DFT results

Crystal & Symmetry & Functional & Bulk modulus B [GPa] & measured \\
\hline
tetragonal Ti$_{3}$Ni$_{2}$Zn & P4/mmm & r2SCAN & 143 & - \\
C34H32N4O8Zn2 & P-1 & r2SCAN+rVV10 & 16 & - \\
tetragonal Mg$_{4}$Pd$_{2}$Zn & P4/mmm & r2SCAN & 72 & - \\
orthorhombic CaLaCu$_{4}$ & Immm & r2SCAN & 65 & - \\
monoclinic Ba$_{2}$Mg$_{2}$Sb$_{3}$ & C2/m & r2SCAN+rVV10 & 38 & - \\
monoclinic Ca$_{2}$ZnBiAs & P2$_{1}$/m & r2SCAN+rVV10 & 35 & - \\
Ba3Fe2RuO9 & P63mc & r2SCAN+U & 126 & - \\
cubic Au$_{2}$Se & Pn$\bar{3}$m & r2SCAN+rVV10 & 69 & - \\
triclinic C$_{24}$H$_{24}$MnN$_{6}$O$_{8}$S$_{2}$ & P$\bar{1}$ & r2SCAN+rVV10 & 26 & - \\
trigonal Ba$_{3}$Sc$_{2}$ZrO$_{9}$ & P$\bar{3}$m1 & r2SCAN & 136 & - \\
cubic Laves phase MgZn$_{2}$ & - & r2SCAN & 74 & MgZn2 (P63/mmc): bulk modulus = 60.2 GPa (single crystal, Hill average of measured single-crystal elastic constants) \\
rhombohedral Mg$_{3}$Sn(CO$_{3}$)$_{4}$ & R32 & r2SCAN & 106 & - \\
monoclinic PS$_{2}$ & P2$_{1}$ & r2SCAN+rVV10 & 15 & - \\
NbW4Ir5 & P4/mmm & r2SCAN & 340 & - \\
hexagonal CaRh$_{3}$Ge$_{2}$ & P6/mmm & r2SCAN & 152 & - \\
tetragonal AlPSe$_{4}$ & P$\bar{4}$2c & r2SCAN+rVV10 & 19 & - \\